Calculated properties

Within HSE, La2PdCuGe2 [P-6m2] (on the lattice of La2NiCuGe2) is found to have a D(E) averaged from about 0.2 eV below to about 0.2 eV above EF of 0.289 states/eV per atom. Within HSE, RbLiHgF6 [P312] (remark: without LO-TO splitting) is found to have a highest-frequency Γ mode without LO–TO splitting of 466 1/cm. Within GGA-PBEsol, Mo5W4 [P-3m1] is found to have an atomic volume of 15.5 Å³/atom. Ti2GeO [R-3m, no. 166] was studied in GGA-PBEsol, where its D(E) averaged from about 0.2 eV below to about 0.2 eV above EF equals 0.824 states/eV per atom, its mean magnitude of the group velocity on the Fermi surface equals 2.899 10⁵ m/s, its polarization-averaged intraband plasma energy equals 4.455 eV, its basal-plane Drude plasma energy ħω_p equals 4.903 eV, its ρ0λ averaged over transport directions equals 9.027 10⁻¹⁶ Ω m² and its in-plane ρλ product equals 7.654 10⁻¹⁶ Ω m². Mg2ZnO3 [Immm, no. 71] (-0.8% axial strain in the [001] direction) was studied in HSE, where its calculated band-gap energy equals 4.78 eV. Within GGA-PBEsol, Zn2BN2Cl [C2/c, no. 15] is found to have a hole effective mass mh* harmonically averaged over directions of 1.194 m0, a Hill-averaged shear modulus GH of 31.97 GPa, a Young's modulus E in the Hill approximation of 85.83 GPa, a ν_VRH of 0.342 and a polycrystalline P-wave velocity of 5.687 km/s. paramontroseite VO2 [Pnma] (+1.8% shear strain between [001] and [100]) was studied in BEEF-vdW, where its net spin moment equals 0.33 μ_B/atom. Within PET-MAD-S 1.6 (machine-learned potential), CsRbCd2P2 [P4mm] (remark: without LO-TO splitting) is found to have a highest-frequency Γ mode without LO–TO splitting of 238 1/cm. Within HSE, Mn4Rh4BiSb3 [P-43m, no. 215] is found to have an E_f of -0.52 eV atom⁻¹. MnGe4S2Se3 [R3m, no. 160] was studied in GGA-PBEsol (remark: not the ground state), where its net spin moment equals 0.50 μ_B/atom. Nb2GaSb3 [P-4m2, no. 115] was studied in HISS, where its calculated band-gap energy equals 0.00 eV. CrIr3 [Pm-3m, no. 221] (biaxially strained by +1.5% in the (110) plane, cell otherwise fixed) was studied in DFT-LDA, where its calculated band-gap energy equals 0.00 eV. YHfSb [P4/nmm, no. 129] was studied in PET-MAD-S 1.6 (machine-learned potential), where its lowest zone-centre optic mode frequency (negative when imaginary) equals 80.98 1/cm. Cd2HfO4 [C2/m] (+2.25% biaxial strain in the (001) plane) was studied in r2SCAN+rVV10, where its atomic volume equals 13.6 Å³/atom. As measured, MgTe (F-43m) has a band gap of 3.5 eV (quoted in the Experimental column of Table 1). Within TASK, magnesium telluride [R-3m, no. 166] is found to have a calculated band-gap energy of 3.63 eV. HfRuSn [F-43m, no. 216] was studied in HSE, where its calculated band-gap energy equals 0.00 eV. Within GAM, Y6InSnC2 [Fm-3m] is found to have an atomic volume of 23.9 Å³/atom. Sc2InN3 [Cmcm] was studied in r²SCAN, where its lattice parameter along the a axis equals 4.562 angstrom, its b lattice parameter equals 13.66 angstrom, its c equals 4.551 angstrom, its density ρ equals 5.781 g cm⁻³ and its ⟨dNN⟩ equals 2.230 angstrom. MgHfPtZn [F-43m, no. 216] was studied in revTPSS, where its D(E) averaged from about 0.2 eV below to about 0.2 eV above EF equals 0.443 states/eV per atom and its mean magnitude of the group velocity on the Fermi surface equals 4.269 10⁵ m/s. BeNaAgSiSe4 [I-4, no. 82] (-2.4% axial strain in the [110] direction) was studied in RS-DDH, where its calculated band-gap energy equals 2.81 eV. In experiments on AlN (wurtzite, P63mc), the bulk modulus is 220 GPa. Within r²SCAN, AlN [F-43m] is found to have a compression modulus of 212 GPa. Within evGW0@r2SCAN, RbCuTe [P-6m2, no. 187] is found to have a calculated direct gap Eg,dir of 1.464 eV. PdCu2In [P4/mmm] was studied in HSEsol, where its calculated band-gap energy equals 0.00 eV. Within MS-PBEl, Ti6N [P-31m] (+1.5% biaxial strain in the (0001) plane) is found to have an atomic volume of 15.9 Å³/atom. L12 TaIr3 [Pm-3m, no. 221] (at 2 gigapascals) was studied in HSE12 (remark: without LO-TO splitting), where its highest-frequency Γ mode without LO–TO splitting equals 195 1/cm. Within r²SCAN, Y3SbTe2 [P-3m1, no. 164] is found to have a 300 K lattice-scattering resistivity in the basal plane of 36.30 μΩ·cm, a phonon-limited electrical resistivity ρc at room temperature of 33.72 μΩ·cm, an electron-phonon coupling constant λ of 0.531 and a conduction-electron mean free path at room temperature of 4.702 nm. Al2Pd3Zn [P4/mmm, no. 123] was studied in AM05, where its E_f equals -0.80 eV atom⁻¹. Within rVV10, tin sesquioxide [C2/m, no. 12] (under biaxial strain of -1% in the (001) plane) is found to have an elastic strain energy of 1.186 meV atom⁻¹ and an average of the two in-plane principal stresses (tension taken as positive) of -1.196 GPa. Within r²SCAN, MgPb3O4 [P-43m] is found to have an atomic volume of 18.9 Å³/atom. Measurements on PbHfO3 (perovskite, Pbam) find a band gap of 3.4 eV (optical measurement). lead hafnate [Ima2, no. 46] was studied in GGA-PBEsol, where its calculated band-gap energy equals 1.94 eV. Sc2TiAlC [P4/mmm] was studied in HSE12s, where its calculated band-gap energy equals 0.00 eV. B2 VRu [Pm-3m] (+4.5% uniaxial strain along [111], other dimensions held) was studied in OFR2, where its D(E) averaged from about 0.2 eV below to about 0.2 eV above EF equals 1.754 states/eV per atom, its mean magnitude of the group velocity on the Fermi surface equals 2.786 10⁵ m/s, its elastic strain energy equals 30.70 meV atom⁻¹ and its uniaxial stress (tension positive) equals 15.56 GPa.